Computed values

wurtzite cadmium monosulfide in P6₃mc, No. 186, -2.4% biaxial strain in the (11-20) plane
functional: DFT (LDA)
conduction-band effective mass: 0.11 m₀
expt.: unstrained CdS (hexagonal, P63mc): electron mass = 0.21 m_e

MgMnF4 in P4/mmm
functional: DFT (PBE)
net magnetic moment μ: 0.8 μB/atom

TaNbIr₂ in P4/mmm, No. 123, +1.6% biaxial strain in the (001) plane
functional: optB88-vdW
N(E) within ~0.2 eV of E_F: 0.826 states/eV per atom
strain energy E_s: 10.57 meV/atom
average in-plane stress (σ_xx + σ_yy)/2 (tensile > 0): 6.525 GPa

K₄CdAs₂ in R-3m, No. 166, on the lattice of K4ZnAs2
functional: PET-MAD-S 1.6 (machine-learned potential)
arithmetic mean of the Voigt and Reuss shear moduli: 5.47 GPa
isotropic Young's modulus in the Voigt–Reuss–Hill (VRH) scheme: 15.05 GPa
C11: 33.72 GPa
C12: 13.71 GPa
C13: 11.16 GPa
C33: 41.85 GPa

HfTa₃C₄ in Pm-3m, No. 221, at 5 GPa
functional: RPBE
atomic volume: 11 Å^3/atom

Li2HCl in R-3m, +3% uniaxial strain along [1-100], other dimensions held
functional: DFT (PBEsol)
remark: without LO-TO splitting
highest optical phonon frequency at Γ: 730 cm⁻¹

SnSi3C2Ge2 in Pmm2
functional: DFT (PBE)
atomic volume: 17 Å^3/atom

In₂GaPSb₂ in I-4m2, No. 119
functional: DFT (PBEsol)
lowest zone-center optical phonon frequency (negative if imaginary): 42.78 cm⁻¹

TiSiC₂ in R3m, No. 160, +1.6% uniaxial strain along [0001]
functional: DFT (PBEsol)
remark: without LO-TO splitting
highest optical phonon frequency at Γ: 735 cm⁻¹

hydrogen bromide in I4mm, No. 107
functional: rev-vdW-DF2
ΔE (vs. Cmc21 phase): 40.99 meV/atom

Cu in Fm-3m
functional: PW91
N(E) within ~0.2 eV of E_F: 0.302 states/eV per atom
Fermi-surface average of v_F: 11.00 10⁵ m/s
arithmetic mean of the Voigt and Reuss shear moduli: 48.95 GPa
isotropic Young's modulus in the Voigt–Reuss–Hill (VRH) scheme: 131.3 GPa
C11: 172.5 GPa
C12: 121.3 GPa
expt.: shear modulus = 48 GPa (fcc), Young's modulus = 129.8 GPa (fcc), C11 = 168.3 GPa (fcc), C12 = 121.4 GPa (fcc)

SnSSe in I212121
functional: PBE+D3(BJ)
remark: doubtful
one-third of the trace of the high-frequency dielectric tensor: 7.457
polarization-averaged long-wavelength refractive index: 2.731

SnCuO2, sheet
functional: WC
D(E_F): 0.222 states/eV per atom

BaMoP2O8 in C2/m, -1% uniaxial strain along [001]
functional: MACE-MPA-0 (machine-learned potential)
atomic volume: 15 Å^3/atom
expt.: unstrained BaMoP2O8 (C2/m): volume = 14.06 Å³/atom (diffraction)

MgCo4O5 in R3m
functional: MACE-MPA-0 (machine-learned potential)
incompressibility: 142 GPa

HfTaC₂ in P4/mmm, No. 123
functional: AM05
N(E) within ~0.2 eV of E_F: 0.266 states/eV per atom
Fermi-surface average of v_F: 8.034 10⁵ m/s
arithmetic mean of the Voigt and Reuss shear moduli: 225.6 GPa
isotropic Young's modulus in the Voigt–Reuss–Hill (VRH) scheme: 541.9 GPa
C11: 582.5 GPa
C12: 207.3 GPa
expt.: HfTaC2 (alloy, Fm-3m): Young's modulus = 549 GPa (95.7% dense)

CaPbAl₄S₈ in P422, No. 89
functional: revPBE
orientationally averaged effective hole mass (harmonic average): 1.361 m₀

Li4SbTaO6 in C2
functional: DFT (PBE)
formation enthalpy: -2.1 eV atom⁻¹

RuWTi₂O₈ in Cm, No. 8, on the lattice of HfWTi2O8
functional: DFT (r2SCAN)
remark: doubtful: the gap is so narrow that the bands may be crossed or inverted
calculated direct band gap: 0.598 eV

LuGaSb in Imma, No. 74
functional: MACE-MPA-0 (machine-learned potential)
remark: doubtful: it relaxed to a cell whose proportions differ from the given one's by over 8%; without LO-TO splitting
highest optical phonon frequency at Γ: 265 cm⁻¹

GaVC2 in P3m1, +3% uniaxial strain along [0001]
functional: RPBE
remark: doubtful
N(E) within ~0.2 eV of E_F: 0.270 states/eV per atom

LiGaAsCl in I2₁2₁2₁, No. 24, +2% biaxial strain in the (010) plane, other dimensions held
functional: DFT (PBE)
mean nearest-neighbor separation: 2.443 angstrom
shortest Ga–neighbor distance in the first coordination shell: 2.399 angstrom

BaCaTi₂O₆ in Pm, No. 6
functional: DFT (LDA)
atomic volume: 12 Å^3/atom

LaNbO3 in Pm-3m
functional: TPSS
N(E) within ~0.2 eV of E_F: 0.473 states/eV per atom